DFT results

PET-OMat-S (machine-learned potential) gives Mg2GeSiAs4 in I-4 (remark: without LO-TO splitting) an ω$_{max}$(Γ) of 367 1/cm.

MACE-MPA-0 (machine-learned potential) gives Al1 Cu2 Rh1 in P4/mmm (remark: without LO-TO splitting) an ω$_{max}$(Γ) of 285 1/cm.

DFT (LDA) gives Bi1 Br6 Mg1 Tl1 in P312 (remark: without LO-TO splitting) an ω$_{max}$(Γ) of 243 1/cm.

MACE-MPA-0 (machine-learned potential) gives NaBVO4 in I-4 (remark: without LO-TO splitting) an ω$_{max}$(Γ) of 850 1/cm.

r²SCAN+D3(BJ) predicts that Te1 V2 in P4/nmm (in the Ta$_{2}$Te lattice) (remark: doubtful: a control may not isolate what it is meant to, or may not be quite as described; without LO-TO splitting) has an ω$_{max}$(Γ) of 295 1/cm.

When Si0.5Ge0.5 (diamond-type random alloy, Fd-3m) is measured, the highest zone-centre phonon is 490 cm⁻¹ (film, 300 K, Raman scattering). DFT-PBEsol gives zinc-blende SiGe in F$\bar{4}$3m (uniaxial strain ε = +2.25% along [110]) (remark: without LO-TO splitting) an ω$_{max}$(Γ) of 405 1/cm.

PET-MAD-S 1.6+D3(BJ) (machine-learned potential) gives Ga2 In2 N5 Sc1 in Imm2 (remark: without LO-TO splitting) an ω$_{max}$(Γ) of 685 1/cm.

Experimentally, TiO2 (P42/mnm) has a highest zone-centre phonon of 826 cm⁻¹ (rutile, B2g, highest Raman-active mode). DFT-PBEsol gives rutile TiO$_{2}$ in P4$_{2}$/mnm (remark: without LO-TO splitting) an ω$_{max}$(Γ) of 795 1/cm.

DFT-r2SCAN predicts that Ba2 O5 Rb1 Ta1 in Immm (in the RbSr$_{2}$TaO$_{5}$ lattice) (remark: without LO-TO splitting) has an ω$_{max}$(Γ) of 776 1/cm.

SevenNet-l3i5 (machine-learned potential) gives C2 P1 S1 Ta4 in P$\bar{6}$m2 (remark: without LO-TO splitting) an ω$_{max}$(Γ) of 516 1/cm.

SevenNet-l3i5 (machine-learned potential) gives LuAuF6 in R-3 (on the lattice of YAuF6) (remark: doubtful: it relaxed to a cell whose proportions differ from the given one's by over 8%; without LO-TO splitting) an ω$_{max}$(Γ) of 495 1/cm.

HISS gives HfSn2 in Cmcm (-2.25% biaxial strain in the (001) plane) (remark: without LO-TO splitting) an ω$_{max}$(Γ) of 190 1/cm.

DFT-r2SCAN gives Ge1 Si2 in Imma (remark: without LO-TO splitting) an ω$_{max}$(Γ) of 504 1/cm.

DFT-r2SCAN gives ScInTe2 in R-3m (remark: without LO-TO splitting) an ω$_{max}$(Γ) of 236 1/cm.

DFT (LDA) gives Cr1 F6 in R$\bar{3}$ (under 4 GPa pressure) (remark: without LO-TO splitting) an ω$_{max}$(Γ) of 718 1/cm.

DFT-r2SCAN predicts that As1 Nb4 P3 in C2 (+1.5% (001) biaxial strain, out-of-plane dimension fixed) (remark: without LO-TO splitting) has an ω$_{max}$(Γ) of 373 1/cm.